Computed values

We ran DFT-PBEsol on a Mo substitutional on Nb in Hf₃Nb₂Al₃ (space group P6₃/mcm) (substituted fraction x = 1/8) and found that its lattice parameter along the a axis is 8.000 Å, its unit-cell parameter c is 5.273 Å, its average distance from the dopant site to its 8 nearest neighbors is 2.700 Å and its relative change in mean atomic volume is -0.579 %.
When a neutral N interstitial in Co (space group Fm-3m) (27-atom cell) is calculated with DFT-PBEsol, the D(E) averaged from about 0.4 eV below to about 0.4 eV above E_F is 1.052 states/eV per atom, the spin polarization ratio near the Fermi energy is -58.58 %, the total spin moment per cell is 41.13 μB and the highest spin moment of any atom is 1.700 μB.
When a neutral vacancy on the O sublattice in ordered Zn₀.₂₅Cd₀.₇₅O (space group P4̄3m) (calculated in a cell of 32 atoms) is calculated with HSE06+D3(BJ)-ATM, the calculated largest E_g near the Fermi energy is 1.732 eV and the calculated energy separation between the highest filled and lowest empty states is 1.732 eV. Experimentally, undoped Zn0.25Cd0.75O (alloy, Fm-3m) has an optical gap of 2.8 eV.
When neutral Li on the In site in Li₃InGa (space group R3m) (vs. pure elements, 35 atoms/cell) is calculated with PET-OMAD-S (machine-learned potential), the ΔE_f is 0.6 eV.
When a sheet of NbSTe (space group R3m) (3 layers) is calculated with DFT (LDA), the D(E) averaged from about 0.2 eV below to about 0.2 eV above E_F is 1.079 states/eV per atom.
When WVO₄(100) (space group Cmmm) (film 6.6 angstroms in thickness) is calculated with DFT-PBE, the work function is 4.6 eV.
When HfTe₃ (space group P2₁/m) is calculated with PBE+D3(BJ), the enthalpy of formation is -0.6 eV/atom.
We ran DFT-PBEsol on NiCu2Al (space group R-3m) and found that its calculated electronic band gap is 0.0 eV.
We ran DFT-PBEsol on ordered PtGe₀.₅Si₀.₅(100) (space group Pmma) (film 4.9 angstroms in thickness) and found that its mean nearest-neighbor separation is 2.449 Å, its z_max − z_min of the slab's atomic positions is 2.551 Å and its shortest interatomic distance d_min is 2.431 Å.
When monoclinic BaBiO₃ (space group C2/m) is calculated with DFT-PBE, the D(E) averaged from about 0.4 eV below to about 0.4 eV above E_F is 0.077 states/eV per atom.
We ran PET-OMAD-S (machine-learned potential) on 2H-WTe₂ (remark: doubtful: it includes the strain energy of another functional's geometry) and found that its enthalpy of formation is -0.1 eV/atom. Experiment gives WTe2 (Pmn21) a formation enthalpy of -38 kJ/mol (single crystal, 298.15 K, fluorine combustion calorimetry).
When Ta₃Zr₂NbN₃ (space group Cm) is calculated with DFT-PBE (remark: doubtful: it includes the strain energy of another functional's geometry), the mixing energy relative to TaNbN and TaZrN in the P31m structure is -12.43 meV atom⁻¹.
When the (001) surface of anatase HfO2 (space group I41/amd) (5.2 Å film) is calculated with SevenNet-0 (machine-learned potential), the surface energy γ is 1.2 J/m2.
We ran PBE+D3(BJ) on a 2D sheet of ordered Hf₀.₅Zr₀.₅S₂ (space group C2/m) (N = 2 layers) and found that its cleavage energy is 0.4 J/m2.
We ran MACE-MPA-0 (machine-learned potential) on YSc₂In₂N₅ (space group I4mm) and found that its B_0 is 159 GPa.
We ran DFT-PBE on a Mn substitutional on Nb in NbW₂CrP₂ (space group P4mm) (substituted fraction x = 1/4) and found that its lattice parameter along the a axis is 3.158 Å, its unit-cell parameter c is 8.580 Å and its relative change in mean atomic volume is -2.411 %.